Ta3N2 [R-3c]; PBEsol; bulk modulus K: 319 GPa
Ba4SbTe2Cl [I4/mmm]; SevenNet-l3i5 (machine-learned potential); C44: 5.46 GPa; Poisson's ratio (Hill): 0.342; speed of sound (longitudinal, polycrystalline): 2.918 km/s; polycrystalline transverse sound velocity: 1.431 km/s; Debye temperature from elastic constants: 137.1 K
Ra2BaSr3Se6 [Cm]; HSE06; maximum phonon frequency at Γ (simulation cell): 171.4 cm^-1; enthalpy of mixing ΔH_mix from the P-3m1 end members RaSr2Se3 and RaBa2Se3: 5.412 meV per atom
Sr2TlIO6 [R3]; r2SCAN+D3(BJ); CBM effective mass: 0.91 mₑ
Y4AsBiSb2 [Cmmm], -1.2% biaxial strain in the (001) plane; PBEsol (remark: without LO-TO splitting); highest optical phonon frequency at Γ: 197 cm^-1
Ta3As [Pm-3n]; PBEsol; volume per atom: 16.6 A^3/atom [measured: Ta3As (C2/c): volume 17.00 Å³/atom (diffraction)]
In3Al2SbTe6 [C2/m]; HSE12s; calculated Eg: 0.00 eV
BaPtSeO6 [P312], on the lattice of BaPtTeO6; GW (G0W0@HSE06); calculated Eg: 4.16 eV
Mg2PtZn [Fm-3m]; PBEsol; DOS within ~0.2 eV of EF: 0.298 states/eV per atom; average Fermi velocity: 10.87 10⁵ m/s; Drude ħω_p (rms average over x, y and z): 7.746 eV; ρ0λ averaged over transport directions: 9.348 10⁻¹⁶ Ω m²; ħω_p,ab: 7.740 eV; ħω_p,c: 7.699 eV
HgZn3S3Se [R3m]; BEEF-vdW; lowest ω_opt(Γ) (< 0 if imaginary): 23.31 cm^-1
Cu2GaBS4 [I-4], +1.5% uniaxial strain along [100]; HSE06; lattice parameter c: 9.755 Å; mass per unit volume: 4.207 g/cm³; average nearest-neighbor distance: 2.080 Å; shortest Ga–neighbor distance in the first coordination shell: 2.288 Å; d_max from Ga to its first coordination shell: 2.290 Å; strain averaged over the two transverse directions: -0.498 %
Ag6AsPS8 [Pm]; LDA; CBM effective mass: 0.14 mₑ